Computed values

When tetragonal Co6 Ni1 Pt1 (No. 123) (superlattice with 1/1 periodicity) is calculated with MACE-MPA-0 (machine-learned potential), the average volume per atom is 12 Å^3/atom.

We ran optB86b-vdW on trigonal Ca3 O1 Sn2 Sr3 (No. 156) (superlattice with 1/1 periodicity) (remark: doubtful: it includes the strain energy of another functional's geometry) and found that its enthalpy of formation is -1.1 eV/atom.

When tetragonal Co1 Cu1 La1 Si2 (No. 129) is calculated with PET-OMat-S (machine-learned potential), the average volume per atom is 17 Å^3/atom.

We ran GGA-PBEsol on CrFePt6 (Pmma) (2 + 2 superlattice) and found that its average volume per atom is 14 Å^3/atom.

When cubic Pb1 Sn1 W6 (No. 200) (superlattice with 1/1 periodicity) is calculated with optPBE-vdW, the S-wave velocity of the polycrystalline material is 2.280 km/s and the elastic Debye temperature θ_D is 293.5 K.

We ran DFT-LDA on Sr2Zn2In4SnPb (P4mm) (1 + 1 superlattice) (remark: doubtful: it includes the strain energy of another functional's geometry) and found that its enthalpy of formation is -0.3 eV/atom.

When monoclinic Ag1 Co1 Cu4 Ta2 (No. 11) (superlattice with 2/2 periodicity) is calculated with EAM (force field), the average volume per atom is 14 Å^3/atom.

When rhombohedral Cs1 O2 Sc1 (No. 166) is calculated with GGA-PBEsol, the CBM effective mass is 0.42 m_e.

When rhombohedral Ba1 Ca2 Cd1 In1 Zn2 (No. 166) (superlattice with 2/2 periodicity) is calculated with HSE, the calculated E_g is 0.0 eV.

When tetragonal Al1 Be1 Ga1 Te4 (No. 82) (superlattice with 1/1 periodicity) is calculated with GGA-PBEsol, the hole effective mass (harmonic mean over directions) is 0.251 m_e.

When a two-dimensional structure of chromium sulfide chloride (CrSCl) (bilayer, 0° twist, Cl atop Cl) is calculated with TM, the largest atomic spin magnetic moment is 2.968 μB.

When W (Im-3m) is calculated with DFT-LDA, the isotropic Poisson ratio (VRH) is 0.295, the v_L (polycrystal) is 5.262 km/s, the S-wave velocity of the polycrystalline material is 2.838 km/s and the elastic Debye temperature θ_D is 379.6 K. Experimentally, it has a Poisson's ratio of 0.28 (polycrystal, 295 K), a longitudinal speed of sound of 5410 m/s (polycrystal, drawn), a transverse speed of sound of 2.88 km/s and a Debye temperature of 388 K (calorimetric).